{"compound": "Na2YPuO4", "space_group": "P2/m", "method": "HSE", "calculated least direct gap [eV]": 2.69}
{"compound": "Y-Sn-Bi compound YSn2Bi", "space_group": "#123", "method": "r2SCAN+rVV10", "states at Fermi level with spin-orbit coupling [per eV per atom]": 0.43}
{"compound": "Sr-Pd-Al compound SrPd2Al2", "space_group": "#139", "method": "r²SCAN", "states at the Fermi level [per eV per atom]": 0.44}
{"compound": "BaRh2(SeO3)4", "space_group": "P2/c", "method": "r²SCAN", "volume [Å³ per atom]": 14.5}
{"compound": "Ni-In-Sn compound Ni2InSn2", "space_group": "#59", "method": "r²SCAN", "electrons per atom (filled shells, Ni 3d)": 9.0, "band centre from the Fermi level (filled shells, Ni 3d) [eV]": -2.19, "electrons per atom (filled shells, In 5s)": 1.1, "band centre from the Fermi level (filled shells, In 5s) [eV]": -6.68, "electrons per atom (filled shells, In 5p)": 2.2, "band centre from the Fermi level (filled shells, In 5p) [eV]": -4.57}
{"compound": "Ba6SeS5", "space_group": "#12", "method": "HSE", "calculated least direct gap [eV]": 3.18, "calculated band gap with spin-orbit coupling [eV]": 2.98}
{"compound": "Y-Ru compound Y3Ru2", "space_group": "#139", "method": "r2SCAN+rVV10", "formation energy [eV per atom]": -0.32}
{"compound": "calcium iron nitride CaFe3N3", "space_group": "#11", "method": "r²SCAN", "shear modulus [GPa]": 71.5, "Young's modulus [GPa]": 174, "Poisson ratio": 0.22, "density [g/cm³]": 5.08, "hydrostatic bulk modulus [GPa]": 102, "universal anisotropy index": 0.17}
{"compound": "La-Zn-Ga compound La2Zn3Ga5", "space_group": "#115", "method": "r²SCAN", "reflectance (450 nm) [%]": 60, "reflectance (550 nm) [%]": 62, "reflectance (633 nm) [%]": 62, "reflectance (650 nm) [%]": 62}
{"compound": "orthorhombic MoF6", "method": "r2SCAN+rVV10", "hole mass (along b) [m_e]": 7.8, "hole mass (along c) [m_e]": 18, "hole mass (along a) [m_e]": 22}
{"compound": "yttrium ruthenium silicide Y2RuSi", "space_group": "#38", "method": "r²SCAN", "shear modulus [GPa]": 33.3, "Young's modulus [GPa]": 88.9, "Poisson ratio": 0.33, "density [g/cm³]": 5.81, "hydrostatic bulk modulus [GPa]": 88.3, "universal anisotropy index": 0.86}
{"compound": "RbCuCl3", "space_group": "C2/c", "observed": "RbCuCl3 (C2): Néel temperature 18.9 K (the upper of two very close transitions, from the heat capacity); RbCuCl3 (γ, C2): Curie-Weiss temperature -9 K (in the basal plane)", "method": "r2SCAN+U+rVV10", "Neel temperature [K]": 30, "mean field temperature [K]": 43, "Curie Weiss temperature [K]": -3.5, "magnon bandwidth [meV]": 33, "fastest magnon speed [km/s]": 11, "slowest magnon speed [km/s]": 5.0}
{"compound": "Cu2AsS4", "space_group": "#121", "method": "r²SCAN", "interband ε2 (3 eV)": 3.8, "interband ε2 (5 eV)": 5.1}
{"compound": "BaAg2Te2", "space_group": "P-1", "method": "r2SCAN+rVV10", "formation energy [eV per atom]": -0.87}
{"compound": "La3VO5(OH)3", "space_group": "P21/m", "method": "r2SCAN+U shifted to the HSE06 gap", "refractive index at long wavelengths": 1.90, "electronic permittivity": 3.61, "refractive index at 589 nm": 1.93, "birefringence at long wavelengths": 0.032, "birefringence at 589 nm": 0.035, "Abbe number": 42}
{"compound": "LiAc4AuO8", "space_group": "Cmmm", "method": "r²SCAN", "mean Bader basin volume (Li) [Å³]": 4.0, "mean Bader basin volume (Au) [Å³]": 18.8, "mean Bader basin volume (Ac) [Å³]": 21.4, "mean Bader basin volume (O) [Å³]": 14.9}